Calculated properties

## monoclinic LaYTa2O8 [P2]
PBEsol results
mean electron mass: 1.63 electron masses

## SnGe7 [Pmm2]
HSE06 results
energy of formation: 0.03 eV per atom

## PbSn [R-3m]
r2SCAN+SOC results
theoretical band gap: 0.00 eV

## monoclinic In3Ga3Sb2As4 [Cm]
PBEsol results
bulk modulus: 55 GPa

## LaY2Cu3O6 [C2/m]
N12 results
remark: doubtful
hole mass (harmonic mean over directions): 2.303 m_e

## Fr5HCl4 [I4/m]
r²SCAN results
volume: 44.0 Å³ per atom

## skippenite (Bi2Se2Te) [R-3m], ε_biax = +1.5% in the (0001) plane
PET-OMat-S+D3(BJ) (machine-learned potential) results
volume: 30.2 Å³ per atom
lab value: unstrained Bi2Se2Te (R-3m): volume = 29.43 Å³/atom (diffraction)

## tetragonal ordered Ti3RuZn0.5Cd1.5 [I4mm]
PBEsol results
longitudinal speed of sound in a polycrystal: 5.200 km/s
transverse speed of sound in a polycrystal: 2.625 km/s
elastic Debye temperature: 346.1 K

## rhombohedral MgSc2SnO6 [R3]
r²SCAN results
remark: doubtful
hole mass (harmonic mean over directions): 8.189 m_e

## rhombohedral Ta4Mo3 [R-3m]
r²SCAN results
density of states within about 0.2 eV of the Fermi level: 0.715 states/eV per atom

## NaAgCdGeSe4 [I-4], -0.5% uniaxial strain along [100]
evGW@r2SCAN results
theoretical band gap: 2.22 eV

## Ni2AuSn2 [P3m1]
mBEEF results
volume: 16.6 Å³ per atom

## monoclinic Cs2CaCd2Se4 [C2/m], ε_biax = -3% in the (010) plane
PBEsol results
remark: without LO-TO splitting
top optical phonon: 214 cm⁻¹

## trigonal ordered Mg0.5Zn0.5O [P-3m1], pressurized to 20 GPa
SCAN+rVV10 results
remark: doubtful: the cell isn't fully relaxed
volume: 8.6 Å³ per atom

## tetragonal iron thiogallate [P-42m]
LAK results
remark: not the ground state
net moment: 0.57 μB per atom

## tetragonal cadmium carbodiimide [I-42d], ε_biax = +0.75% in the (100) plane
HISS results
volume: 16.7 Å³ per atom
lab value: unstrained CdCN2 (R-3m): volume = 13.10 Å³/atom (diffraction)